Computed values

1. USi3 (No. 221), biaxially strained by +1.5% in the (001) plane: r2SCAN+rVV10 volume 16.3 Å³/atom [measured: unstrained USi3 (Pm-3m): volume 16.44 Å³/atom (diffraction)]
2. ordered In0.5Al0.5Se (No. 166): optB88-vdW lowest optical phonon at the zone centre (negative if imaginary) 37.87 cm⁻¹
3. ZrAgAl (P-62m): DFT-PBEsol volume 18.3 Å³/atom
4. Sc6In2N (No. 225): vdW-DF-cx density of states within about 0.2 eV of the Fermi level 0.909 states/eV per atom
5. Cr4ZnGa (No. 129): PBEsol+DMFT (remark: not the ground state) largest lasting moment of a d shell in the paramagnet 0.784 μB, largest instantaneous moment of a d shell 2.258 μB, mass enhancement of the quasiparticles 1.607
6. Nb2RuCo3 (No. 166): DFT (r2SCAN) (remark: doubtful: two programs disagree under PBEsol) extinction coefficient at 589 nm 4.312
7. ZrPt5Ag2 (No. 139), same cell size and shape as ZrPt5Cu2: DFT-PBEsol calculated band gap 0.00 eV
8. Y3Os2Au (P4/mmm): DFT (LDA) density of states within about 0.2 eV of the Fermi level 0.437 states/eV per atom
9. Mo2Ge (No. 162): DFT-PBEsol (remark: doubtful: it relaxed to a cell whose proportions differ from the given one's by over 8%) volume 18.1 Å³/atom
10. Ba2PdNiSb2 (P-6m2), +2.4% biaxial strain in the (0001) plane, other dimensions held: DFT (r2SCAN) magnetic moment 0.09 μB/atom
11. NbRu2RhAl2 (No. 99): DFT (r2SCAN) formation energy -0.73 eV/atom
12. Fe2Co4Pd (No. 160): EAM (force field) elastic constant C44 46.09 GPa, Poisson's ratio (Hill average) 0.353, longitudinal speed of sound in a polycrystal 4.953 km/s, transverse speed of sound in a polycrystal 2.359 km/s, elastic Debye temperature 345.4 K